{"compound": "ordered HfSe1.5S1.5", "space_group": "Pm, No. 6", "method": "r²SCAN+D4", "E_form [eV/atom]": -1.30}
{"compound": "Ti2BaO5", "space_group": "C2, No. 5", "method": "r²SCAN", "remark": "without LO-TO splitting", "highest-frequency Γ mode without LO–TO splitting [cm^-1]": 885, "experiment": "highest zone-centre phonon = 881.5 cm⁻¹ (confocal Raman)"}
{"compound": "SrP5", "space_group": "P21/m, No. 11", "method": "r²SCAN", "remark": "metallic, and in good metals electrons carry most of the heat", "mean sound velocity (Debye average) [km/s]": 2.93, "maximum sound velocity over all directions [km/s]": 6.28, "minimum acoustic velocity v_min over all propagation directions [km/s]": 1.99, "Z_ac (polycrystalline) [MRayl]": 14.2, "Cahill–Watson–Pohl κ_L,min at T = 300 K [W m-1 K-1]": 0.67}
{"compound": "LiKO", "space_group": "P4/nmm, No. 129", "method": "a calculation of effective masses (r²SCAN on HSE06's structure, without spin-orbit coupling)", "average hole effective mass [mₑ]": 2.79, "electron effective mass for density of states calculations [mₑ]": 0.55, "m*_e along the lightest axis [mₑ]": 0.45, "heaviest principal electron mass [mₑ]": 0.64, "energy separation to the next conduction band at the CBM [eV]": 1.31, "hole DOS mass [mₑ]": 6.39}